When lithium bismuthide [P6_3/mmc] is calculated with PBEsol, the volume is 20.5 Å^3/atom. When Ca2TiMoO6 [I4/m] is calculated with PBE (remark: doubtful), the largest atomic spin magnetic moment is 0.230 μ_B. When ordered GaP0.5As0.5 [P3m1] (+2.4% biaxial strain parallel to (0001)) is calculated with PBE+D3 (remark: without LO-TO splitting), the highest Γ-point phonon frequency is 345 cm⁻¹. We ran PBEsol on Ca2LaRuO6 [R-3] (remark: not the ground state) and found that its volume is 13.8 Å^3/atom. We ran PET-OMAD-S+D3(BJ) (machine-learned potential) on GaAlN2 [Cm] (Cm order with 50% unlike pairs) and found that its formation energy is -1.12 eV/atom. We ran SevenNet-l3i5 (machine-learned potential) on Ba2Ir2N3F3 [Fmm2] (remark: doubtful: it relaxed to a cell whose proportions differ from the given one's by over 8%; without LO-TO splitting) and found that its highest Γ-point phonon frequency is 1204 cm⁻¹. We ran PET-OMat-S (machine-learned potential) on Be2YN2Cl [P-6m2] (-1.6% biaxial strain parallel to (0001)) and found that its volume is 11.5 Å^3/atom. When antifluorite potassium oxide (-0.8% [111] uniaxial strain) is calculated with PET-OMAD-S (machine-learned potential), the volume is 21.1 Å^3/atom. Experimentally, unstrained K2O (Fm-3m) has a volume of 22.22 Å³/atom (diffraction). We ran PBEsol on Hf4CoIr3Sb4 [P-43m] (remark: without LO-TO splitting) and found that its highest Γ-point phonon frequency is 225 cm⁻¹. We ran PBE on lithium thiophosphate [I-42m] (+0.75% biaxial strain parallel to (110)) (remark: doubtful) and found that its mh* (harmonic average over directions) is 1.504 m_0. We ran PBE on VMn2Sn [Fm-3m] (remark: doubtful) and found that its density ρ is 8.488 g cm⁻³, its ⟨dNN⟩ is 2.609 Å, its unit-cell parameter a is 6.025 Å and its average distance from the Mn site to its 8 nearest neighbors is 2.609 Å. We ran HSE06@PBE on Na3BN2 [P21/c] (-1.6% biaxial strain in the (100) plane) and found that its calculated energy gap is 2.98 eV. We ran PET-MAD-S 1.6 (machine-learned potential) on ordered CGe0.6Si0.4 [Cm] (remark: without LO-TO splitting) and found that its highest Γ-point phonon frequency is 879 cm⁻¹. We ran r2SCAN+D3(BJ) on GeHg2SnO5 [P3m1] (at p = 3 GPa) and found that its volume is 13.7 Å^3/atom. When ZrSiO4 [Ima2] is calculated with revTPSS, the calculated energy gap is 4.81 eV. In experiments on ZrSiO4 (I41/amd), the band gap is 7.1 eV (estimate from synchrotron-excited luminescence spectra). When sphalerite zinc selenide is calculated with PBE+D3, the calculated Eg (direct) is 1.300 eV. In the lab, it shows a band gap of 2.67 eV (300 K, direct). When ilmenite-type zinc metastannate (+3% biaxial strain parallel to (0001)) is calculated with GLLB-SC, the me* is 0.23 m_0. We ran r2SCAN on ordered SnS1.25Se0.75 [R3m] (uniaxially strained by -2.25% along [1-100], zero transverse strain) and found that its mh* (harmonic average over directions) is 0.656 m_0, its strain energy is 3.712 meV per atom and its σ (uniaxial, tension positive) is -2.076 GPa. We ran PBE on a 2D sheet of PbSiCSn (remark: doubtful) and found that its work function φ is 4.35 eV. We ran GFN1-xTB (tight binding) on platinum(II) sulfide [P4_2/mmc] (strained +3.6% in shear between [110] and [001]) (remark: doubtful: it relaxed to a cell whose proportions differ from the given one's by over 8%) and found that its lowest optical-branch frequency at the BZ center (negative for an imaginary mode) is 75.80 cm⁻¹. When Ga2AlPAs2 [P3m1] (+0.5% biaxial strain in the (0001) plane) is calculated with HSE06@PBE, the calculated energy gap is 1.49 eV. When wurtzite AlP [P63mc] (+1% biaxial strain in the (0001) plane) is calculated with revPBE+D3(BJ), the strain energy is 2.377 meV per atom and the mean in-plane stress σ∥ (positive = tensile) is 1.941 GPa. We ran PBEsol on Sc2Ga2AlN5 [R-3m] and found that its calculated energy gap is 1.08 eV. When PbSiGe2 [P3m1] (-1.5% uniaxial strain along [0001]) is calculated with PBE, the volume is 27.1 Å^3/atom.